When Hf5C2N3 (C2/m, no. 12) is calculated with DFT-LDA, the V/N is 11 Å³/atom.

When intermetallic ThCo2Sn2 (P4/nmm, no. 129) (spins antiparallel between neighbouring (100) planes) is calculated with DFT (PBEsol), the net magnetic moment μ is 0.0 μB/atom.

We ran revPBE on a nanosheet of ReMoNb2SeS7 (ε_biax = +1.5% in plane) (remark: doubtful) and found that its work function is 5.3 eV.

We ran DFT (PBE) on Nb2CN (P3m1, no. 156) (-3% axial strain along [1-100] at fixed cross-section) (remark: doubtful) and found that its average Fermi velocity is 3.407 10⁵ m/s.

When CdMgSSe (P3m1) (+1.5% uniaxial strain along [1-100]) is calculated with HSE06 hybrid DFT, the calculated minimum vertical band gap is 2.126 eV.

When W3Ge2Si4 (Fmm2, no. 42) (-1.6% (010) biaxial strain) is calculated with PET-MAD-S 1.6 (machine-learned potential), the V/N is 14 Å³/atom.

When titanium(IV) selenide (P4_2/nmc, no. 137) (at 2 GPa) is calculated with DFT (PBE), the V/N is 21 Å³/atom. Experiment gives TiSe2 (P-3m1) at ambient pressure a volume of 21.60 Å³/atom (diffraction).

We ran DFT (PBEsol) on Mn2SeSO8 (Amm2, no. 38) (spins antiparallel between neighbouring (100) planes) and found that its net magnetic moment μ is 0.0 μB/atom.

When tantalum niobium nitride (TaNbN2) (P3m1, no. 156) is calculated with vdW-DF-C09, the V/N is 13 Å³/atom.

We ran DFT (PBE) on vanadium aluminium carbide MAX phase and found that its unit-cell parameter a is 2.906 Å, its length of lattice vector c is 13.13 Å, its volumetric mass density is 4.872 g cm⁻³ and its average nearest-neighbor distance is 2.196 Å. When it is measured, a = 2.91, c = 13.19 Å (MAX phase) and the density is 4.87 g/cm³ (MAX phase, single crystal, theoretical density from lattice constants).

When HfZrS2Se2 (P-3m1) (-1% biaxial strain in the (0001) plane) is calculated with PET-OMAD-S+D3(BJ) (machine-learned potential), the V/N is 21 Å³/atom.

When WTiSSe3 (P3m1) (+2% biaxial strain in the (0001) plane) is calculated with PBE+D3(BJ), the unit-cell parameter a is 3.380 Å, the length of lattice vector c is 12.35 Å, the volumetric mass density is 6.803 g cm⁻³, the average nearest-neighbor distance is 2.515 Å, the minimum distance from W to its nearest neighbors is 2.447 Å and the maximum first-shell bond length around tungsten is 2.567 Å.

We ran rev-vdW-DF2 on dimolybdenum nitride (R-3m, no. 166) and found that its ΔHf is -0.4 eV atom⁻¹. In experiments on Mo2N (phase not stated), the formation enthalpy is -19.5 kcal/mol (298.15 K, combustion calorimetry).

When iridium nickel silicide (IrNi4Si10) (Immm, no. 71) is calculated with DFT (PBE), the calculated bandgap energy is 0.0 eV.

We ran DFT-LDA on CuAu-ordered GaAlN2 and found that its calculated bandgap energy is 3.0 eV.

When B3V3N8 (P-6, no. 174) is calculated with r2SCAN meta-GGA, the unit-cell parameter a is 7.407 Å, the length of lattice vector c is 2.854 Å, the volumetric mass density is 3.641 g cm⁻³, the average nearest-neighbor distance is 1.632 Å, the minimum distance from V to its nearest neighbors is 1.757 Å and the maximum first-shell bond length around vanadium is 1.843 Å.

When cubic barium metatitanate is calculated with DFT (PBEsol), the volumetric mass density is 6.179 g cm⁻³, the average nearest-neighbor distance is 2.151 Å, the unit-cell parameter a is 3.972 Å and the average Ba-site bond length (8 nearest neighbors) is 2.809 Å. Measurements on it find a density of 6.02 g/cm³ (cubic) and a = 3.98 Å (E2_1 (perovskite type), listed as cubic, diffraction).

We ran DFT (PBEsol) on Fe2GeS2Se (Pc) (-1.6% uniaxial strain along [001]) and found that its E_strain is 3.413 meV/atom and its uniaxial stress (tension positive) is -4.840 GPa.

We ran DFT (PBEsol) on Mg5S2Se2Te (I4mm, no. 107) and found that its ΔHf is -1.2 eV atom⁻¹.

When TiSn3Se8 (R-3m) is calculated with r2SCAN meta-GGA, the volumetric mass density is 5.442 g cm⁻³, the average nearest-neighbor distance is 2.649 Å, the unit-cell parameter a is 7.730 Å, the length of lattice vector c is 18.32 Å and the average Se-site bond length (3 nearest neighbors) is 2.688 Å.

When SiGe7 (P-43m, no. 215) (-1.6% (111) biaxial strain) is calculated with PET-OMAD-S (machine-learned potential), the E_strain is 5.537 meV/atom and the average in-plane normal stress (+ tensile, − compressive) is -2.552 GPa.

We ran PET-OMat-S (machine-learned potential) on tetramanganese nitride (Pm-3m, no. 221) (-1.2% (111) biaxial strain) and found that its E_strain is 3.938 meV/atom and its average in-plane normal stress (+ tensile, − compressive) is -5.118 GPa.

When a nanosheet of HfSSe is calculated with SevenNet-0 (machine-learned potential), the lowest optical phonon frequency at Γ (imaginary shown as negative) is 51.76 1/cm.

We ran DFT (PBEsol) on intermetallic CoNiCu (Imm2, no. 44) and found that its unit-cell parameter a is 2.459 Å, its unit-cell edge length b is 3.520 Å, its length of lattice vector c is 7.412 Å, its volumetric mass density is 9.378 g cm⁻³, its average nearest-neighbor distance is 2.450 Å and its minimum distance from Cu to its nearest neighbors is 2.449 Å.

When HCoSe2 (Cmcm) (at 2.5 GPa) is calculated with DFT (PBEsol), the N(E) within ~0.2 eV of EF is 0.392 states/eV per atom.

We ran PBE+U on scandium indium iron oxide (ScIn2Fe3O9) (Cmc2_1, no. 36) and found that its net magnetic moment μ is 0.0 μB/atom.

We ran DFT (PBEsol) on vanadium aluminum selenide (V4AlSe8) (F-43m, no. 216) (remark: doubtful: the average over energy may be far from the value at the Fermi level itself, and can even change the other way) and found that its spin polarization P close to the Fermi level is -22.14 %.

When BaZrAl8 (C2/m) is calculated with r2SCAN meta-GGA, the V/N is 21 Å³/atom.

We ran DFT (PBEsol) on barium dihydride (P6_3/mmc, no. 194) and found that its V/N is 16 Å³/atom. Experiment gives BaH2 (Pnma) a volume of 18.54 Å³/atom (diffraction).

We ran DFT (PBE) on a nanosheet of hafnium niobium telluride (HfNbTe4) and found that its N(E) within ~0.2 eV of EF is 0.557 states/eV per atom.

We ran DFT (PBE) on lead titanium tin oxide (Pb2TiSnO6) (Pmm2, no. 25) (+1% (010) biaxial strain) and found that its hole conductivity effective mass (directional harmonic mean) is 0.623 m₀, its E_strain is 1.101 meV/atom and its average in-plane normal stress (+ tensile, − compressive) is 1.509 GPa.

When potassium magnesium yttrium nitride (KMgYN2) (P-4m2, no. 115) (at 3 GPa) is calculated with HSE06@PBE, the calculated bandgap energy is 2.3 eV.